PET-OMat-S (machine-learned potential) gives Co2SiGe (P4/mmm) a volume per atom of 11.7 Å^3/atom.
PBEsol+SOC predicts that CoNiSnSi (P4mm) (-0.5% biaxial strain in the (001) plane) (remark: doubtful) has a near-Fermi-level density of states (DOS, window half-width ≈ 0.2 eV) of 0.531 states/eV per atom.
HSE06 predicts that InAlPSb (Pmm2) has a computed direct band gap of 0.746 eV.
WC predicts that NbMoAl10 (R-3) has a near-Fermi-level density of states (DOS, window half-width ≈ 0.4 eV) of 0.226 states/eV per atom.
PBE predicts that WC-type NbN (biaxial ε_∥ = -3%, (0001) plane) has a near-Fermi-level density of states (DOS, window half-width ≈ 0.2 eV) of 0.096 states/eV per atom, a strain energy per atom of 48.40 meV atom⁻¹ and an average in-plane normal stress (+ tensile, − compressive) of -24.43 GPa.
PBEsol predicts that Cd6S2Se3Te (P31m) has a hole effective mass (harmonic mean over directions) of 0.220 m_0, a G_H of 15.33 GPa, a Young's modulus E in the Hill approximation of 41.96 GPa, an elastic stiffness coefficient c11 of 74.46 GPa and an elastic stiffness coefficient c12 of 45.10 GPa.
r2SCAN predicts that SnGeSi6 (Amm2) (under uniaxial strain of -1.6% in the [010] direction) has a strain energy per atom of 2.748 meV atom⁻¹ and a stress along the uniaxial loading direction (positive for tension) of -2.486 GPa.
PBEsol gives FeAsCl (Pmn2_1) a hole effective mass (harmonic mean over directions) of 1.444 m_0.
PBEsol predicts that PtCu (Cmmm) (at 12 GPa) has a near-Fermi-level density of states (DOS, window half-width ≈ 0.2 eV) of 0.426 states/eV per atom, an avg. Fermi velocity v_F of 7.745 10⁵ m/s and an enthalpy difference with respect to the CsCl-type structure of 31.09 meV atom⁻¹.
LDA gives TaNbN2 (C2/m) (-3% biaxial strain in the (001) plane) a near-Fermi-level density of states (DOS, window half-width ≈ 0.2 eV) of 0.182 states/eV per atom.
LDA gives PbGe3 (P3m1) (at the lattice parameters of SnGe3) a near-Fermi-level density of states (DOS, window half-width ≈ 0.4 eV) of 0.181 states/eV per atom.
PBEsol gives AgCuNiSn (R3m) (at 5 GPa) a volume per atom of 14.3 Å^3/atom.
rVV10 predicts that 2H-WS2 (biaxial ε_∥ = +3%, (0001) plane) has a lattice parameter along the a axis of 3.310 Å, a lattice parameter c of 12.32 Å, a crystallographic density D_x of 7.044 g/cm3, a mean nearest-neighbour (NN) spacing of 2.462 Å, a smallest first-neighbour distance of tungsten of 2.462 Å and a largest W–ligand distance in the first coordination shell of 2.462 Å. As measured, unstrained WS2 (tungstenite, P63/mmc) has a = 3.18 Å and a density of 7.7325 g/cm³ (X-ray).
PBEsol gives MgZnO2 (P3m1) (biaxial ε_∥ = -1.5%, (0001) plane) a volume per atom of 11.7 Å^3/atom.
PBE0@PBE gives rutile ZnF2 (P42/mnm) (+0.8% biaxial strain in the (001) plane) a computed band gap E_g of 6.81 eV. Measurements on unstrained ZnF2 (P42/mnm) find a band gap of 7.0 eV.
PBE predicts that W3H8 (Cmmm) has a formation energy of 0.55 eV per atom.
MACE-MPA-0+D3(BJ) (machine-learned potential) predicts that CdZnSSe (P3m1) (at p = 2 GPa) (remark: without LO-TO splitting) has an ω_max(Γ) of 287 cm^-1.
PBE gives SnSi2CGe2 (Imm2) a near-Fermi-level density of states (DOS, window half-width ≈ 0.2 eV) of 0.017 states/eV per atom.
rVV10 predicts that Ge2Sn (I-4m2) has a volume per atom of 28.9 Å^3/atom.
PBE+D3(BJ) gives Ga2SeS (P6_3mc) (under uniaxial strain of -2% in the [1-100] direction) (remark: without LO-TO splitting) an ω_max(Γ) of 340 cm^-1. Measurements on unstrained GaSe0.5S0.5 (alloy, layered hexagonal, P63/mmc) find a highest zone-centre phonon of 340 cm⁻¹ (Raman spectroscopy).
PBE0@PBE predicts that W3MoO12 (P4) has a computed direct band gap of 2.691 eV.
rVV10 gives WMo3Te8 (P-6m2) (under uniaxial strain of -1% in the [11-20] direction) a strain energy per atom of 0.899 meV atom⁻¹ and a stress along the uniaxial loading direction (positive for tension) of -1.105 GPa.
r2SCAN predicts that Zn2Te3O8 (C2/c) (remark: doubtful) has a conduction-band effective mass of 1.94 m_0.
HSE06 gives TiSi3O8 (P3) (on the lattice of GeSi3O8) a computed direct band gap of 6.315 eV.